At the HSEsol level, hexagonal GaInO3 shows a theoretical band gap of 3.14 eV. Experimentally, GaInO3 (β-Ga2O3 type, C2/m) has a band gap of 3.3 eV (approximate).
According to LDA, triclinic cobalt copper phosphide (CoCuP4) (space group P-1, No. 2) has a theoretical band gap of 0.00 eV.
At the LDA level, wurtzite gallium(III) phosphide shows a theoretical band gap of 1.10 eV. Experimentally, GaP (P63mc) has a band gap of 2.19 eV (nanostructure, film, 10 K, photoluminescence excitation).
At the PBE level, B4 magnesia shows a theoretical band gap of 3.41 eV. As measured, MgO (rocksalt, Fm-3m) has a band gap of 7.5 eV (direct).
According to HSE06@PBE, monoclinic SbAsSSeI2 (space group Pm, No. 6) (1/1 superlattice) has a theoretical band gap of 1.86 eV.
According to rVV10, a 2D form of WSeTe (180°-twisted bilayer, Te-on-Se stacking) has a theoretical band gap of 0.79 eV.
According to HSE06@PBE, trigonal HfSeS (space group P3m1, No. 156) (1/1 superlattice) has a theoretical band gap of 1.35 eV.
At the PBE level, trigonal FeNiSeTe (space group P3m1, No. 156) (1/1 superlattice) shows a theoretical band gap of 0.00 eV.
According to LDA (VWN), a sheet of WSSe (two layers, parallel, S over a hollow) has a theoretical band gap of 0.94 eV.
At the HSE06 level, trigonal cadmium manganese nickel oxide (Cd2MnNiO4) (space group P3m1, No. 156) (2/2 superlattice) (remark: not the ground state) shows a theoretical band gap of 0.00 eV.
At the PBE0@PBE level, Ge2N2O (space group Cmc21) shows a theoretical band gap of 5.11 eV.
According to HSEsol, trigonal sodium copper indium iodide (NaCuIn2I8) (space group P3m1, No. 156) (1/1 superlattice) has a theoretical band gap of 0.00 eV.
At the HSE06@PBE level, trigonal In3GaTe2SeS (space group P3m1, No. 156) (3/3 superlattice) (remark: doubtful: a single step from semilocal orbitals may not be sound here) shows a theoretical band gap of 0.46 eV.
According to HSE06@PBE, trigonal WMoS2Te2 (space group P3m1, No. 156) has a theoretical band gap of 0.90 eV.
At the PBEsol level, orthorhombic lithium vanadium selenide (Li2VSe2) (space group Fmm2, No. 42) shows a theoretical band gap of 0.00 eV.
At the PBEsol level, monoclinic GeSnO4 (space group P21/m, No. 11) shows a theoretical band gap of 1.29 eV.